- CuCd2InSe4 (I-42m): r2SCAN formation energy per atom -0.65 eV/atom
- Al47Sc16Si (I4/mmm): r2SCAN formation energy per atom -0.47 eV/atom
- Sn3SbTe2 (Pnma): r²SCAN+rVV10 formation energy per atom -0.17 eV/atom
- 1T-TiSe2: r²SCAN+D4 formation energy per atom -1.31 eV/atom
- Rh7Sb (Fm-3m): r2SCAN formation energy per atom -0.12 eV/atom
- ordered CuIn0.5Al0.5Se1.5S0.5 (P1): r2SCAN formation energy per atom -0.69 eV/atom
- SnTb4Se3 (I4/mmm): r²SCAN+rVV10 formation energy per atom -1.81 eV/atom
- Ni2Tc (Immm): r2SCAN formation energy per atom 0.02 eV/atom
- SnMnTeO6 (P321): HSE06 formation energy per atom -1.47 eV/atom
- GaAgTeS (Cc): HSEsol formation energy per atom -0.48 eV/atom
- YLa4N5 (I4/m): r2SCAN formation energy per atom -1.57 eV/atom
- Y3C2 (P-3m1): r²SCAN+D4 formation energy per atom -0.43 eV/atom
- Al72TaLa23 (P-6m2), no spin: r2SCAN formation energy per atom -0.45 eV/atom
- InGe2Sb (I-42d): PBEsol formation energy per atom 0.11 eV/atom
- CaAg (Cmcm): r2SCAN formation energy per atom -0.31 eV/atom; vs observed: formation enthalpy = -56 kJ/mol (by solution calorimetry)
- InPd2O4 (I41/a): r2SCAN formation energy per atom -1.02 eV/atom
- ZrO2 (Pca21): r2SCAN formation energy per atom -3.74 eV/atom; vs observed: ZrO2 (baddeleyite, P21/c): formation enthalpy = -1100.6 kJ/mol (298 K)
- Ru12U2Si7 (P-6): r2SCAN formation energy per atom -0.57 eV/atom
- BiSb3Se6 (P21/m): r²SCAN+rVV10 formation energy per atom -0.32 eV/atom
- Cd31Be8IrTe40 (P1): r²SCAN+rVV10 formation energy per atom -0.46 eV/atom
- NbV2P (Cmcm): r²SCAN+rVV10 formation energy per atom -0.80 eV/atom
- Nb2TaO6 (P42/mnm): HSE06 formation energy per atom -2.67 eV/atom
- Ho4Se3 (R-3m): r²SCAN+rVV10 formation energy per atom -1.71 eV/atom
- GaV4GeC2 (P-6m2): r2SCAN formation energy per atom -0.56 eV/atom